DFT results

BiCuS2 in P3m1, trigonal
functional: r²SCAN
average volume per atom: 21.6 A^3/atom
experimental value: BiCuS2 (Pnma): volume = 21.81 Å³/atom (diffraction)

CsCl-type CsF in Pm-3m, cubic
functional: HSE06
average volume per atom: 24.7 A^3/atom
experimental value: CsF (Fm-3m): volume = 27.11 Å³/atom (diffraction)

Ti6PbBi3 in R3m
functional: r²SCAN
average volume per atom: 21.3 A^3/atom

Pb3Te2Se in Imm2
functional: r²SCAN
average volume per atom: 33.5 A^3/atom

orthorhombic I in Cmce
functional: r2SCAN+D3
average volume per atom: 41.6 A^3/atom
experimental value: volume = 42.63 Å³/atom (diffraction)

SrSb2O4 in C2, monoclinic
functional: r2SCAN+rVV10
average volume per atom: 18.0 A^3/atom

LiMn2SnS6 in P-31m
functional: r²SCAN
average volume per atom: 19.8 A^3/atom

WSb2O6 in P-1, triclinic
functional: r2SCANh
average volume per atom: 14.2 A^3/atom
experimental value: volume = 14.04 Å³/atom (295 K, diffraction)

Rb2Ti2O5 in C2/m, monoclinic
functional: GGA-PBE
average volume per atom: 17.1 A^3/atom

LaTaON2 in I212121, orthorhombic
functional: r2SCAN+rVV10
average volume per atom: 13.2 A^3/atom

NaNbO2 in P63/mmc, hexagonal
functional: r²SCAN
average volume per atom: 11.0 A^3/atom

SbAsO4 in P21/m, monoclinic
functional: r2SCAN+D3
average volume per atom: 14.7 A^3/atom
experimental value: volume = 14.65 Å³/atom (diffraction)

K2AuAlAs2 in Pmma, orthorhombic
functional: r²SCAN
average volume per atom: 27.6 A^3/atom

MgCoMnF6 in Cmmm
functional: r2SCAN+U
average volume per atom: 11.9 A^3/atom

Sc3CoRuGa4 in P-6
functional: r²SCAN
average volume per atom: 16.4 A^3/atom

Cs2AuSbBr6 in Fm-3m, cubic
functional: r2SCAN+rVV10
average volume per atom: 34.3 A^3/atom

Li2(ClO2)(ClO4) in Pmn21, orthorhombic
functional: r²SCAN
average volume per atom: 12.7 A^3/atom

Dy2RhAg in P4/mmm, tetragonal
functional: r²SCAN
average volume per atom: 21.6 A^3/atom

BaLaCrO4 in I4mm
functional: r2SCAN+U
average volume per atom: 14.1 A^3/atom

Ce3Sn in Pm-3m, cubic
functional: GGA-PBE
average volume per atom: 27.8 A^3/atom
experimental value: volume = 29.90 Å³/atom (diffraction)

PaUTi in P-6m2
functional: r²SCAN
average volume per atom: 20.2 A^3/atom

KPd2In3 in R-3m, rhombohedral
functional: r2SCAN+rVV10
average volume per atom: 26.3 A^3/atom

La2AcS4 in I-42d, tetragonal
functional: r²SCAN
average volume per atom: 24.9 A^3/atom

Mg3Ir3Ga2 in R3m, rhombohedral
functional: r²SCAN
average volume per atom: 14.8 A^3/atom